Computed values

Compound  Space group  System  measured  Functional  Remark  Result
rhombohedral CsGeBr3  -  +1.5% shear strain between [0001] and [11-20]  -  PET-MAD-S 1.6 (machine-learned potential)  -  energy relative to the unstrained structure 0.248 meV/atom; τ 0.136 GPa
TiSe2  P42/nmc  at 8 GPa  -  GFN1-xTB (tight binding)  doubtful; without LO-TO splitting  highest phonon wavenumber at q = 0 (without LO–TO splitting) 215 1/cm
HgZnSnS4  I-4  -4.5% uniaxial strain along [110]  -  PBEsol  -  unit-cell edge length c 10.93 angstrom; mass density 5.251 g cm⁻³; average distance from each atom to its closest neighbor 2.365 angstrom; minimum first-shell distance around Sn 2.418 angstrom; distance from Sn to its farthest first-shell neighbor 2.420 angstrom; average transverse strain 1.119 %
Al1 Sb1  -  -1% uniaxial strain along [111]  unstrained Al1 Sb1 (F-43m): electron mass = 0.3 m_e (optical)  PBEsol  doubtful: the k-points may have missed a band edge, or a crossing of bands  electron effective mass 0.34 m_e
C1 Nb2 Si1  Pmmn  at 12 GPa  -  PBEsol  -  average DOS within approximately ±0.2 eV of the Fermi level 0.576 states/eV per atom
Cd1 Ga2 Se4  Aem2  -  Cd1 Ga2 Se4 (I-4): volume = 25.28 Å³/atom (diffraction)  PBEsol  -  V/N 25 A^3/atom
Ag4 Na1 Sb2  R-3m  -  -  r²SCAN  -  mass density 7.237 g cm⁻³; average distance from each atom to its closest neighbor 2.886 angstrom; unit-cell edge length a 4.675 angstrom; unit-cell edge length c 25.38 angstrom; avg. 1NN shell distance (Ag site) 3.017 angstrom
CoCu  P4/mmm  -  -  PBEsol  -  V/N 11 A^3/atom